Calculated properties

compound & space group & system & method & remark & result & observed \\
\hline
lacunar spinel GaV4Se8 & F-43m, No. 216 & - & PBE0 & - & V/N 21.2 Å3/atom & volume 20.02 Å³/atom (diffraction) \\
awaruite (FeNi3) & - & - & r2SCAN+D4 & - & E_form -0.13 eV atom⁻¹ & - \\
GdAgGe & P-62m, No. 189 & - & B3LYP & in its own antiferromagnetic order & net magnetic moment μ 0.00 Bohr magnetons per atom & - \\
LiI & Fm-3m & - & HSEsol & - & lattice parameter a 5.928 Å & a = 6.01 Å (rock salt) \\
Mo2S3 (molybdenum sesquisulfide) & P2_1/m, No. 11 & - & PBEsol & - & spin magnetic moment of Mo 0.00 Bohr magnetons & - \\
CrOCl (chromium(III) oxychloride) & Pmmn, No. 59 & - & r2SCAN+rVV10 & - & E_form -2.06 eV atom⁻¹ & formation enthalpy -139 kcal/mol \\
rock-salt CrN & Fm-3m & - & MS2 & - & transverse optical phonon frequency at the Γ point 438 1/cm & - \\
gamma′-trinickel aluminide & - & - & optB88-vdW & - & longitudinal sound velocity 6.30 km/s; speed of sound (shear) 3.35 km/s; θD 490 K & Debye temperature 462 K (from elastic constants, from measured elastic constants) \\
VCl3 (vanadium(III) chloride) & R-3, No. 148 & - & PBEsol & - & V/N 23.0 Å3/atom & volume 22.62 Å³/atom (diffraction) \\
NaB3O5 (sodium triborate) & P2_1/c, No. 14 & - & LAK & - & E_form -2.53 eV atom⁻¹ & formation enthalpy -2299.1 kJ/mol (monoclinic, 298 K) \\
Cs2CdGe3S8 & P2_12_12_1, No. 19 & - & r²SCAN & - & V/N 29.9 Å3/atom & volume 28.32 Å³/atom (293 K, diffraction) \\
EuIrGe3 & I4mm, No. 107 & - & vdW-DF3-opt2 & in its own antiferromagnetic order & net magnetic moment μ 0.00 Bohr magnetons per atom & saturation moment per atom 1.4 μB (single crystal, in a saturating field, high-field magnetization) \\
Sr(NO3)2 & Pa-3 & - & PBE+D3 & - & εs 6.4 & static permittivity 5.33 (cubic, at 167 kHz) \\
ScSI & Pmmn & on the r2SCAN+rVV10 structure & HSE06 with spin-orbit coupling & - & calculated minimum direct energy gap 2.57 eV & - \\
Bi3O4Cl & C2/c, No. 15 & - & r2SCAN+D3 & - & E_form -1.39 eV atom⁻¹ & - \\
spinel zinc gallate & Fd-3m, No. 227 & - & vdW-DF-cx & - & E_form -1.88 eV atom⁻¹ & - \\